When Sc6IrO12 (R-3, rhombohedral) is calculated with HISS, the volume is 11.2 Å³ per atom. We ran SevenNet-0 (machine-learned potential) on Li2TaO3 (C2/m, monoclinic) and found that its volume is 9.8 Å³ per atom. We ran SevenNet-0 (machine-learned potential) on CaCu2Al (R3m, rhombohedral) and found that its volume is 19.7 Å³ per atom. We ran DFT-r2SCAN on Ag2InGaSeTe3 (P1, triclinic) and found that its volume is 30.8 Å³ per atom. We ran DFT-r2SCAN on La2Pd4ZnHg3 (C222) and found that its volume is 21.7 Å³ per atom. We ran Stillinger-Weber (force field) on Cd2Hg8Se3S5Te2 (C2, monoclinic) and found that its volume is 27.5 Å³ per atom. We ran PET-OMat-S (machine-learned potential) on SrCaMoAgO6 (Cm, monoclinic) and found that its volume is 13.9 Å³ per atom. We ran r²SCAN+rVV10 on Co4NiPtAl6 (C2/m, monoclinic) and found that its volume is 12.0 Å³ per atom. We ran DFT-r2SCAN on LaZrCu (Cmcm) and found that its volume is 23.6 Å³ per atom. We ran r²SCAN+rVV10 on Ti3MoCo2Si2Ge (Pm, monoclinic) and found that its volume is 13.6 Å³ per atom. When Sn3S5Se (P31m) is calculated with rVV10, the volume is 24.2 Å³ per atom. We ran SOGGA on HfZr5Ga2O2 (Amm2, orthorhombic) and found that its volume is 16.3 Å³ per atom. We ran MACE-MPA-0 (machine-learned potential) on BaCo2O3 (P2/m, monoclinic) (remark: doubtful: it relaxed to a cell whose proportions differ from the given one's by over 8%) and found that its volume is 16.1 Å³ per atom. We ran DFT-r2SCAN on ZrNbSi4 (F222, orthorhombic) and found that its volume is 15.5 Å³ per atom. We ran PET-OMat-S (machine-learned potential) on BaMoWO6 (P312, trigonal) and found that its volume is 16.2 Å³ per atom. We ran PET-OMAD-S (machine-learned potential) on Cu2SiS3 (Cmc21, orthorhombic) and found that its volume is 17.0 Å³ per atom. When HfZrIr3W (R3m, rhombohedral) is calculated with optB88-vdW, the volume is 17.3 Å³ per atom. We ran DFT-r2SCAN on Pu (Fddd) and found that its volume is 17.3 Å³ per atom. Measurements on Pu (P21/m) find a volume of 20.03 Å³/atom (diffraction). When Pt3Al (I4/mcm, tetragonal) is calculated with DFT-r2SCAN, the volume is 14.8 Å³ per atom. We ran PET-MAD-S 1.6 (machine-learned potential) on LaPtPdAl2 (P4/nmm, tetragonal) and found that its volume is 19.6 Å³ per atom. We ran DFT-PBEsol on Au2HgGeS4 (Pmn21) and found that its volume is 22.3 Å³ per atom. When caesium hexafluorotitanate (Fm-3m, cubic) is calculated with DFT-r2SCAN, the volume is 20.5 Å³ per atom. Experimentally, Cs2TiF6 (P-3m1) has a volume of 18.59 Å³/atom (295 K, diffraction). We ran r²SCAN+D3(BJ)-ATM on Ba2Ag2AsSb (P-6m2, hexagonal) and found that its volume is 29.4 Å³ per atom. When SrMgAl3Si (P3m1, trigonal) is calculated with PET-MAD-S 1.6 (machine-learned potential), the volume is 21.5 Å³ per atom.